Calculated properties

| crystal | space group | case | theory | remark | result | observed |
|---|---|---|---|---|---|---|
| Ba4Ge3O10 | I4/mmm | +1.5% uniaxial strain along [110] | HSE06 | - | lowest zone-centre optic mode frequency (negative when imaginary) 64.49 cm^-1 | - |
| Al<sub>2</sub>B<sub>3</sub>N<sub>5</sub> | R3m | 20 GPa | SCAN0 | - | computed bandgap 5.04 eV | - |
| InB<sub>4</sub>N<sub>3</sub>P<sub>2</sub> | Cm | - | PBEsol | - | mean atomic volume 9.9 Å3/atom | - |
| RbNa2Ce3S6 | C2/m | - | PBEsol | - | E<sub>f</sub> -1.71 eV/atom | - |
| TaW<sub>4</sub>Ru | P-3m1 | - | PBEsol | - | lowest zone-centre optic mode frequency (negative when imaginary) 109.5 cm^-1; basal-plane ρ<sub>e</sub>-ph at room temperature 44.14 μΩ-cm; phonon contribution to the c-axis resistivity at room temperature 30.81 μΩ-cm; electron-phonon coupling constant λ 1.031; electron mean free path (EMFP) at room temperature 4.258 nm | - |
| Al<sub>4</sub>NP<sub>3</sub> | Amm2 | - | PBEsol | - | mean atomic volume 17.5 Å3/atom | - |
| LaRu<sub>2</sub>Cu<sub>2</sub>C | P4/mmm | - | PET-OMAD-S (machine-learned potential) | - | mean atomic volume 14.9 Å3/atom | - |
| NaOsO<sub>3</sub> | R-3c | - | LDA | - | computed bandgap 0.00 eV | NaOsO3 (Pnma): band gap = 0.1 eV (extrapolated to 0 K, by optical conductivity) |
| AlBN2 | P-4m2 | - | LDA | - | computed smallest direct gap 3.076 eV | - |
| YCuMnGe<sub>2</sub> | I-4m2 | +1.5% axial strain in the [110] direction | r²SCAN+rVV10 | - | mean atomic volume 17.4 Å3/atom | - |
| Ga<sub>2</sub>InAsS<sub>3</sub> | Cm | - | r²SCAN+rVV10 | - | m<sub>e</sub>* 0.16 m_e | - |
| CoCuIn<sub>3</sub> | P3m1 | - | HSE06 | doubtful: it includes the strain energy of another functional's geometry | E<sub>f</sub> 0.08 eV/atom | - |